Computed values

MnSb₂O₆ [No. 150] by PBE+U => lattice constant a 8.948 Å, lattice constant c 4.805 Å; vs experiment: a = 8.805, c = 4.723 Å (hexagonal (trigonal P321), powder, X-ray diffraction)
LuIn₂GaO₆ [No. 146] by PBE => hole mass (harmonic mean over directions) 2.389 m_e
InGaAl2Sb4 [P3m1], -3% biaxial strain in the (0001) plane, other dimensions held by PET-MAD-S 1.6 (machine-learned potential) => lowest optical phonon at the zone centre (negative if imaginary) 28.84 cm⁻¹
Ba₂TiSnO₆ [No. 99], +1% biaxial strain in the (001) plane by rigid-ion Morse (force field) (remark: doubtful) => volume 13.6 Å³/atom
VSnS₄ [No. 12] by LDA (VWN) => density of states within about 0.2 eV of the Fermi level 0.511 states/eV per atom, spin polarisation near the Fermi level 33.07 %, largest spin moment on one atom 0.531 μB
Cr₄ZnSnC₂ [No. 187] by LDA => density of states within about 0.2 eV of the Fermi level 0.878 states/eV per atom, spin polarisation near the Fermi level -2.74 %, largest spin moment on one atom 0.920 μB
ScGaN2 [Fd-3m] by vdW-DF-cx => computed band gap 1.35 eV
NiO, freestanding sheet, +2.4% uniaxial strain in its plane, at right angles to a shortest lattice vector, other dimensions held by RPBE => net moment 0.65 μB/atom
w-InN by LDA (remark: doubtful) => elastic constant C44 49.88 GPa, Poisson's ratio (Hill average) 0.331, Vickers hardness (empirical estimate) 8.514 GPa, longitudinal speed of sound in a polycrystal 5.588 km/s, transverse speed of sound in a polycrystal 2.807 km/s, elastic Debye temperature 380.5 K; vs experiment: Vickers hardness 11.2 GPa, Debye temperature 660 K (298 K); InN (P63mc): C44 55 GPa (film, grazing-incidence inelastic x-ray scattering)
AuAlSe₂ [No. 160] by PBE => volume 27.0 Å³/atom
HfSTe, freestanding sheet, +1.2% biaxial strain in its plane by LDA => density of states within about 0.2 eV of the Fermi level 0.169 states/eV per atom
Ba2LaNbO6 [C2/m], -1% biaxial strain in the (001) plane by PBEsol => energy relative to the unstrained cell 1.899 meV/atom, mean in-plane stress, positive in tension -1.774 GPa